First-principles data

We ran r2SCAN+D4 on orthorhombic BS (space group Fmm2, No. 42) and found that its calculated min. direct gap is 3.486 eV.

When triclinic C₄H₁₂I₄N₂ (space group P1̄, No. 2) is calculated with GW (G0W0 from r2SCAN), the calculated min. direct gap is 3.971 eV.

When trigonal magnesium cadmium beryllium selenide (Mg₃Cd₂BeSe₆) (space group P3m1, No. 156) is calculated with r²SCAN, the calculated min. direct gap is 1.844 eV.

We ran B1WC on monoclinic strontium bismuth oxide (Sr₂Bi₂O₇) (space group C2/m, No. 12) and found that its calculated min. direct gap is 2.569 eV.

We ran GW (G0W0 from HSE06) on Ba3SnO5 (space group P-43m) and found that its calculated min. direct gap is 3.205 eV.

We ran rev-vdW-DF2 on Al4Te4BrClI2 (space group P1) and found that its calculated min. direct gap is 1.907 eV.

When trigonal lanthanum lutetium oxide (LaLuO₃) (space group P3m1, No. 156) ((112̄0) biaxial strain, ε = -1.6%) is calculated with PBEsol+D3(BJ), the calculated min. direct gap is 4.294 eV. In the lab, LaLuO3 (Pnma) shows an optical gap of 5.6 eV (at an unstated temperature, on a single crystal).

When monoclinic FeSbTe (space group P2₁/c, No. 14) (uniaxially strained by +1.5% along [100]) is calculated with AM05, the calculated min. direct gap is 0.433 eV.